Calculated properties

Crystal  Space group  Case  Functional  Remark  Volume per atom [Å³ per atom]  measured
SrCuFeB2  I-4m2  -  r2SCAN meta-GGA  -  14  -
Y2Al  I4/mcm  -  DFT (PBEsol)  -  27  -
Y2BiSbO8  Cmmm  -  DFT (PBEsol)  -  14  -
dibismuth tritelluride (Bi2Te3)  R-3c  -  optPBE-vdW  -  40  Bi2Te3 (R-3m): volume 33.95 Å³/atom (diffraction)
Cs2SiCl6  Fm-3m  -  r2SCAN meta-GGA  -  30  -
TiTaCr4  F-43m  +1% biaxial strain in the (110) plane  HSE03+SOC  -  13  -
Heusler ZrNi2Ga  Fm-3m  -  r2SCAN meta-GGA  -  14  volume 14.21 Å³/atom (diffraction)
Ta3PtN  Pm-3m  -  DFT (PBEsol)  -  15  -
indium monobismuthide (InBi)  P4/nmm  -  DFT (PBEsol)  -  29  volume 29.88 Å³/atom (diffraction)
SrCaAuAs  F-43m  -  vdW-DF-C09  -  25  -
BaVF6  R-3m  -  r2SCAN-L  -  14  -
LaNbO4  I41/a  -0.8% biaxial strain in the (001) plane  r2SCAN meta-GGA  -  14  unstrained LaNbO4 (C2/c): volume 13.95 Å³/atom (diffraction)
MnAl2  P6/mmm  -  TM  not the ground state  13  -
TiPtPd2  P4/mmm  -  HSEsol+SOC  -  14  -
TiRuFeGe  F-43m  -  r2SCAN meta-GGA  -  13  -
Ba2Sb  Fm-3m  -  DFT-LDA  -  43  -